Simulation summary

| Compound | Symmetry | System | Functional | Remark | Result | measured |
|---|---|---|---|---|---|---|
| tetragonal Co2 Mn1 Ni1 | I4/mmm | - | SevenNet-0 (machine-learned potential) | doubtful: it relaxed to a cell whose proportions differ from the given one's by over 8% | C44 56.07 GPa; isotropic Poisson ratio (VRH) 0.323; speed of sound (longitudinal, polycrystalline) 4.208 km s⁻¹; polycrystalline shear wave velocity 2.154 km s⁻¹; elastic-constant Debye temperature T<sub>D</sub> 323.1 K | - |
| rhombohedral Li1 Te2 Y1 | R-3m | - | PET-OMat-S (machine-learned potential) | - | C44 14.94 GPa; isotropic Poisson ratio (VRH) 0.251; speed of sound (longitudinal, polycrystalline) 3.371 km s⁻¹; polycrystalline shear wave velocity 1.943 km s⁻¹; elastic-constant Debye temperature T<sub>D</sub> 209.5 K | - |
| trigonal Al3 Cu1 Ni1 | P3m1 | - | PET-OMat-S (machine-learned potential) | - | C44 72.93 GPa; isotropic Poisson ratio (VRH) 0.231; speed of sound (longitudinal, polycrystalline) 6.883 km s⁻¹; polycrystalline shear wave velocity 4.071 km s⁻¹; elastic-constant Debye temperature T<sub>D</sub> 553.8 K | - |
| tetragonal WAs<sub>2</sub> (tungsten diarsenide) | I4/mmm | - | GGA-PBE | - | C44 -9.70 GPa | - |
| rhombohedral Al1 Ga5 In1 Sb7 | R3m | - | PET-MAD-S 1.6 (machine-learned potential) | - | C44 23.44 GPa | - |
| trigonal Mo7 N8 Ta1 | P3m1 | - | MACE-MPA-0 (machine-learned potential) | - | C44 169.7 GPa; isotropic Poisson ratio (VRH) 0.307; speed of sound (longitudinal, polycrystalline) 7.728 km s⁻¹; polycrystalline shear wave velocity 4.080 km s⁻¹; elastic-constant Debye temperature T<sub>D</sub> 627.6 K | - |
| tetragonal Al1 As2 Ga2 N1 | I-4m2 | - | PET-OMAD-S (machine-learned potential) | - | C44 54.25 GPa; isotropic Poisson ratio (VRH) 0.296; theoretical Vickers hardness (H<sub>v</sub>, empirical model) 6.302 GPa; speed of sound (longitudinal, polycrystalline) 5.385 km s⁻¹; polycrystalline shear wave velocity 2.897 km s⁻¹; elastic-constant Debye temperature T<sub>D</sub> 364.9 K | - |
| tetragonal Ge5 N8 Si1 | I-4 | - | MACE-MPA-0 (machine-learned potential) | - | C44 129.9 GPa; isotropic Poisson ratio (VRH) 0.282; theoretical Vickers hardness (H<sub>v</sub>, empirical model) 14.40 GPa; speed of sound (longitudinal, polycrystalline) 7.761 km s⁻¹; polycrystalline shear wave velocity 4.273 km s⁻¹; elastic-constant Debye temperature T<sub>D</sub> 629.4 K | - |
| hexagonal Sb4 Sn3 | P6<sub>3</sub>/m | - | PET-MAD-S 1.6 (machine-learned potential) | - | C44 6.95 GPa | - |
| Ti2Si3C5 | R3m | - | PET-OMat-S (machine-learned potential) | - | C44 51.74 GPa; isotropic Poisson ratio (VRH) 0.294; speed of sound (longitudinal, polycrystalline) 9.257 km s⁻¹; polycrystalline shear wave velocity 5.002 km s⁻¹; elastic-constant Debye temperature T<sub>D</sub> 734.4 K | - |
| cubic niobium carbide | - | - | revPBE | - | C44 164.1 GPa; isotropic Poisson ratio (VRH) 0.227; speed of sound (longitudinal, polycrystalline) 8.589 km s⁻¹; polycrystalline shear wave velocity 5.104 km s⁻¹; elastic-constant Debye temperature T<sub>D</sub> 747.7 K | C44 150 GPa (rock salt, single crystal), Poisson's ratio 0.22 (cubic, 293 K), Debye temperature 742 K (from elastic constants, per gram-atom basis, average or preferred value) |
| trigonal Al1 Bi2 Ga1 | P3m1 | at the lattice parameters of GaAlSb<sub>2</sub> | r²SCAN | - | C44 19.91 GPa; isotropic Poisson ratio (VRH) 0.330; speed of sound (longitudinal, polycrystalline) 3.704 km s⁻¹; polycrystalline shear wave velocity 1.864 km s⁻¹; elastic-constant Debye temperature T<sub>D</sub> 202.2 K | - |
| trigonal In1 N2 Sc1 | P3m1 | - | PET-OMAD-S (machine-learned potential) | - | C44 43.89 GPa | - |
| rhombohedral Al1 Bi2 O6 Sc1 | R3 | - | MACE-MPA-0 (machine-learned potential) | doubtful: it relaxed to a cell whose proportions differ from the given one's by over 8% | C44 4.93 GPa; isotropic Poisson ratio (VRH) 0.223 | - |
| HfW5N6 | P-31m | - | MACE-MPA-0 (machine-learned potential) | - | C44 194.6 GPa | - |
| rocksalt zirconium nitride | Fm-3m | - | GGA-PBE | - | C44 117.3 GPa | C44 138 GPa (295 K, neutron scattering) |
| trigonal Ag6 Al5 O12 Sc1 | P-31m | - | MACE-MPA-0 (machine-learned potential) | - | C44 30.11 GPa | - |
| tetragonal H4 Li4 Sn1 | I4/m | - | SevenNet-l3i5 (machine-learned potential) | doubtful: it relaxed to a cell whose proportions differ from the given one's by over 8% | C44 34.80 GPa; isotropic Poisson ratio (VRH) 0.291; speed of sound (longitudinal, polycrystalline) 5.132 km s⁻¹; polycrystalline shear wave velocity 2.784 km s⁻¹; elastic-constant Debye temperature T<sub>D</sub> 416.4 K | - |
| tetragonal S1 Sn2 Te1 | P4/mmm | - | GGA-PBE | - | C44 15.27 GPa; isotropic Poisson ratio (VRH) 0.250; speed of sound (longitudinal, polycrystalline) 3.796 km s⁻¹; polycrystalline shear wave velocity 2.191 km s⁻¹; elastic-constant Debye temperature T<sub>D</sub> 234.8 K | - |
| trigonal Al1 B2 In1 N4 | P3m1 | - | PET-OMAD-S (machine-learned potential) | - | C44 102.0 GPa | - |
| rhombohedral Ca1 Pb3 S2 Se2 | R-3m | - | PET-OMAD-S (machine-learned potential) | - | C44 42.55 GPa | - |
| In4Te2SeS | P3m1 | - | MACE-MPA-0+D3(BJ) (machine-learned potential) | - | C44 7.01 GPa; isotropic Poisson ratio (VRH) 0.295 | - |
| rhombohedral Bi1 Cu1 O3 | R-3c | - | GGA-PBE | - | C44 51.87 GPa; isotropic Poisson ratio (VRH) 0.308; speed of sound (longitudinal, polycrystalline) 4.451 km s⁻¹; polycrystalline shear wave velocity 2.344 km s⁻¹; elastic-constant Debye temperature T<sub>D</sub> 322.9 K | - |
| cubic perovskite yttrium orthoaluminate | Pm-3m | - | GGA-PBEsol | - | C44 154.7 GPa | - |
| rhombohedral germanium telluride | - | - | PET-MAD-S 1.6 (machine-learned potential) | - | C44 31.59 GPa | - |
| Ga3PAsSb | P3m1 | - | r²SCAN | - | C44 38.60 GPa; isotropic Poisson ratio (VRH) 0.238; theoretical Vickers hardness (H<sub>v</sub>, empirical model) 6.414 GPa; speed of sound (longitudinal, polycrystalline) 4.940 km s⁻¹; polycrystalline shear wave velocity 2.895 km s⁻¹; elastic-constant Debye temperature T<sub>D</sub> 331.9 K | - |
| trigonal Ga2 In4 P3 Sb3 | P3m1 | - | PET-MAD-S 1.6 (machine-learned potential) | - | C44 23.76 GPa | - |
| tetragonal Ca1 O9 Ru3 Sr2 | P4/mmm | - | SevenNet-l3i5 (machine-learned potential) | - | C44 50.52 GPa; isotropic Poisson ratio (VRH) 0.345; speed of sound (longitudinal, polycrystalline) 6.142 km s⁻¹; polycrystalline shear wave velocity 2.987 km s⁻¹; elastic-constant Debye temperature T<sub>D</sub> 430.9 K | - |
| rhombohedral Hf3 N8 Si3 | R-3m | - | PET-OMat-S+D3(BJ) (machine-learned potential) | - | C44 64.18 GPa; isotropic Poisson ratio (VRH) 0.346; speed of sound (longitudinal, polycrystalline) 6.460 km s⁻¹; polycrystalline shear wave velocity 3.133 km s⁻¹; elastic-constant Debye temperature T<sub>D</sub> 475.3 K | - |
| rutile germanium dioxide | - | - | SevenNet-0 (machine-learned potential) | - | C44 117.2 GPa; isotropic Poisson ratio (VRH) 0.254; speed of sound (longitudinal, polycrystalline) 7.666 km s⁻¹; polycrystalline shear wave velocity 4.399 km s⁻¹; elastic-constant Debye temperature T<sub>D</sub> 681.1 K | C44 161.5 GPa (single crystal, ultrasonics), Poisson's ratio 0.256 (rutile, 293 K, Hill average of single-crystal elastic constants, ultrasonic pulse), longitudinal speed of sound 8.56 km/s (rutile, 293 K, Hill average of single-crystal elastic constants, ultrasonic pulse), transverse speed of sound 4.9 km/s (rutile, 298 K), Debye temperature 870 K (tetragonal) |
| rhombohedral Hg2 S1 Se1 | R3m | - | PET-OMAD-S (machine-learned potential) | - | C44 11.72 GPa; isotropic Poisson ratio (VRH) 0.379; speed of sound (longitudinal, polycrystalline) 3.024 km s⁻¹; polycrystalline shear wave velocity 1.333 km s⁻¹; elastic-constant Debye temperature T<sub>D</sub> 149.3 K | - |
| CsCl-type LiAg | Pm-3m | - | GGA-PBEsol | - | C44 35.93 GPa; isotropic Poisson ratio (VRH) 0.374 | - |